Calculated properties

- 2H-SiC [P63mc], -0.5% uniaxial strain along [0001]: r2SCAN cell length a 3.076 Å, unit-cell parameter c 5.022 Å, theoretical density 3.237 g/cm3, mean distance to the closest neighbouring atom 1.881 Å, minimum first-shell distance around Si 1.881 Å, maximum first-shell bond length around silicon 1.890 Å [experiment: unstrained SiC (2H (wurtzite), P63mc): a = 3.08, c = 5.05 Å; unstrained SiC (2H wurtzite, P63mc): density = 3.2 g/cm³ (single crystal, X-ray density, X-ray diffraction)]
- fcc Ir [Fm-3m], +1.5% biaxial strain in the (111) plane: LDA atomic volume 14.3 Å3/atom [experiment: unstrained Ir (Fm-3m): volume = 14.15 Å³/atom (diffraction)]
- CoNi3Ge2Si2 [Pm]: PET-OMat-S (machine-learned potential) atomic volume 12.8 Å3/atom
- TaVN2 [P-6, #174]: PBEsol (remark: doubtful: it includes the strain energy of another functional's geometry) formation energy from the elements -1.29 eV atom⁻¹